Calculated properties

formula, symmetry, case, functional, E_form [eV atom⁻¹], lab value
orthorhombic C2Mo3, #70, -, r2SCAN, -0.04, C2Mo3 (phase not stated): formation enthalpy -64 kJ/mol
orthorhombic CdCoFe2O10V2, #31, -, r2SCAN, -1.92, -
SrGeO2, P21/m, -, r2SCAN, -2.28, -
NaLiAlGe, P-3m1, -, r2SCAN, -0.25, -
WTc2O6, P42/mnm, -, r2SCAN+U, -1.84, -
Ni3GeS5, P21/c, -, r2SCAN+rVV10, -0.36, -
tetragonal BrNiO7Pb2Si2, #100, -, HSE06, -1.86, -
trigonal AlInMnO6Sc, #156, -, r2SCAN, -2.75, -
monoclinic Bi4Te5, #12, -, r2SCAN+rVV10, -0.21, "Bi4Te5 (P-3m1): formation enthalpy -149.2 kJ/mol (powder, 298 K, EMF of concentration cells)"
TaNb8Ge, R-3m, -, r2SCAN, -0.08, -
tetragonal MnNb7S4, #99, -, r2SCAN+rVV10, -0.72, -
trigonal CoSi9, #164, -, r2SCAN, -0.06, -
orthorhombic O6TiW2, #43, -, r2SCAN+U, -2.29, -
orthorhombic Ce2Co3N2P2, #63, -, r2SCAN+rVV10, -1.04, -
tetragonal CuRhTa, #107, -, r2SCAN, -0.31, -
orthorhombic Be2Cu2O5, #53, -, r2SCAN, -1.54, -
MnFe6In3GaTiO18, P312, -, r2SCAN+U, -1.92, -
monoclinic MnO6SrW, #14, -, r2SCAN+U, -2.44, -
rhombohedral Pd2RuSnTe6, #166, -, r2SCAN+rVV10, -0.18, -
rhombohedral AsGaGe2, #160, -, r2SCAN, -0.20, -
triclinic CuO5Sb2Sr, #2, -, r2SCAN, -1.54, -
kyanite (Al2O5Si), #2, -, r2SCAN, -3.21, "formation enthalpy -2594 kJ/mol (kyanite, 298 K)"
orthorhombic RhS3Y, #62, -, r2SCAN+rVV10, -1.50, -
monoclinic I3O2W2, #12, spin polarisation off, r2SCAN+rVV10, -0.88, -
trigonal Co2HfO6Sn, #143, -, r2SCAN+U+rVV10, -2.22, -
hexagonal BeFe14Th3, #189, -, r2SCAN, 0.03, -
Sc3TiMnP5, P63/mmc, -, r2SCAN+rVV10, -1.35, -
monoclinic HfSbSe6Ti, #11, -, r2SCAN+rVV10, -0.99, -
orthorhombic Ba2F7La, #71, -, PBE0, -4.17, -
monoclinic Co3N4Ti2Y, #12, -, r2SCAN, -1.09, -
tetragonal BaFeLaMoO6, #112, -, r2SCAN+U, -2.68, -
rhombohedral IrPtS5Zr, #166, -, r2SCAN+rVV10, -0.83, -